Calculated properties

Crystal	Symmetry	Method	Cell volume per atom [A^3/atom]	experiment
hexagonal B4 Hf2 N3 Sc3	P6$_3$mc	PBEsol	10	-
monoclinic Se3 Ta1	P2$_1$/m	optB86b-vdW	22	-
trigonal B2 Be1	P$\bar{3}$m1	r²SCAN	7	-
tetragonal Ba1 Cu1 F1 Se1	P4/nmm	r²SCAN	20	-
LaPt4In	F-43m	r²SCAN	19	-
monoclinic As1 Cs2 Li1 Se3 W1	Cc	r²SCAN	35	-
LiYTe5	Cmcm	r²SCAN	36	-
hexagonal C2 Hf1 I1 Sc2	P6$_3$/mmc	r²SCAN	16	-
monoclinic Mn1 O6 Rh1 Sm2	P2$_1$/c	r2SCAN+U	12	-
triclinic Ba24 In15 P32 Sb1	P1	r²SCAN	31	-
orthorhombic Ge2 S3	Pnma	r2SCAN+rVV10	21	-
monoclinic Nb2 O3	C2/c	r²SCAN	11	-
Nb5Si3	I4/mcm	r²SCAN	16	volume 16.03 Å³/atom (diffraction)
rhombohedral P2 Se6 Sn2	R$\bar{3}$	r2SCAN+rVV10	27	P2 Se6 Sn2 (P21/c): volume 25.23 Å³/atom (diffraction)
cubic Ba2 Hf1 O6 Sn1	Fm$\bar{3}$m	r2SCAN+rVV10	14	-
rhombohedral BiAlO$_3$	-	HSE06	11	-